Simulation summary

tetragonal KF2 [I4/mmm, tetragonal] by r²SCAN → volume 16.5 Å³ per atom
hexagonal RbBi2 [P63/mmc, hexagonal] by PBE → volume 38.2 Å³ per atom
TiV2SnH2 [Ama2] by r²SCAN → volume 11.3 Å³ per atom
B6S [R-3m] by r²SCAN → volume 8.9 Å³ per atom
rhombohedral Ce2Mn2Cu15 [R-3m, rhombohedral] by PBE → volume 14.3 Å³ per atom
La2ZnNiO5 [Ima2] by r2SCAN+U → volume 13.5 Å³ per atom
cubic ordered Na0.875Li0.125 [Fm-3m, cubic] by r²SCAN → volume 35.6 Å³ per atom
orthorhombic Cs2PtSb2 [Cmcm, orthorhombic] by HSEsol → volume 41.2 Å³ per atom
trigonal BaAlSiH [P3m1, trigonal] by r²SCAN → volume 21.2 Å³ per atom
Sr2ScO3Cl [P4/nmm] by r²SCAN → volume 16.8 Å³ per atom
BaCoF5 [C2/m] by r2SCAN+U → volume 13.8 Å³ per atom
Na4MoO5 [C2/c] by PBE → volume 13.2 Å³ per atom [expt.: Na4MoO5 (P-1): volume = 12.72 Å³/atom (diffraction)]
tetragonal CsSrBi [P4/nmm, tetragonal] by r2SCAN+rVV10 → volume 49.1 Å³ per atom
low clinoenstatite magnesium metasilicate by r2SCAN0 → volume 10.2 Å³ per atom [expt.: volume = 10.41 Å³/atom (diffraction)]
rhombohedral LiFe2F6 [R3, rhombohedral] by r²SCAN → volume 11.6 Å³ per atom [expt.: LiFe2F6 (P42nm): volume = 11.34 Å³/atom (diffraction)]
rhombohedral InCrO3 [R3c, rhombohedral] by r2SCAN+U → volume 11.0 Å³ per atom
CaOs4B4 [P42/n] by PBE → volume 12.8 Å³ per atom
Ta4PdS2 [I4/mmm] by r2SCAN+rVV10 → volume 16.3 Å³ per atom
tetragonal UIrGa5 [P4/mmm, tetragonal] by PBE → volume 18.2 Å³ per atom [expt.: volume = 17.96 Å³/atom (diffraction)]
cubic Rb2Ge2O3 [I213, cubic] by r2SCAN+rVV10 → volume 19.8 Å³ per atom
cinnabar-type mercury(II) selenide [P3121, trigonal] by r2SCAN+D4 → volume 26.7 Å³ per atom [expt.: HgSe (F-43m): volume = 27.98 Å³/atom (diffraction)]
monoclinic FeOsCl8 [C2/c, monoclinic] by r2SCAN+U+rVV10 → volume 23.8 Å³ per atom
trigonal Cs4EuSi2Te6 [P-31m, trigonal] by PBE → volume 46.2 Å³ per atom
EuS2 [I4/mcm] by r2SCAN+rVV10 → volume 22.0 Å³ per atom